DFT results

According to r2SCAN+rVV10, Nb1 Pd1 Te4 (space group Cm) has an atomic volume of 26 Å^3/atom.

According to GGA-PBEsol, Cl6 Cs1 In1 Pb1 (space group P312) has an atomic volume of 36 Å^3/atom.

At the MACE-MPA-0 (machine-learned potential) level, MgNiGaO4 (space group Imma) (-0.5% biaxial strain in the (100) plane) shows an atomic volume of 10 Å^3/atom.

At the GGA-PBEsol level, MnFeCo6 (space group Cmmm) (remark: doubtful) shows an atomic volume of 10 Å^3/atom.

According to GGA-PBEsol, Be3 Cd2 Te5 (space group I-4m2) has an atomic volume of 27 Å^3/atom.

At the r²SCAN level, tetragonal zircon BiVO4 (space group I41/amd) (+2.25% uniaxial strain along [001]) shows an atomic volume of 14 Å^3/atom. As measured, unstrained BiVO4 (I41/amd) has a volume of 14.63 Å³/atom (diffraction).

At the HSE level, Cu1 In3 Ni1 Pd1 Y3 (space group P-6) shows an atomic volume of 21 Å^3/atom.

At the r²SCAN level, Be1 Cd4 Mg1 Se4 Te2 (space group Pmm2) (external pressure of 3 GPa) shows an atomic volume of 27 Å^3/atom.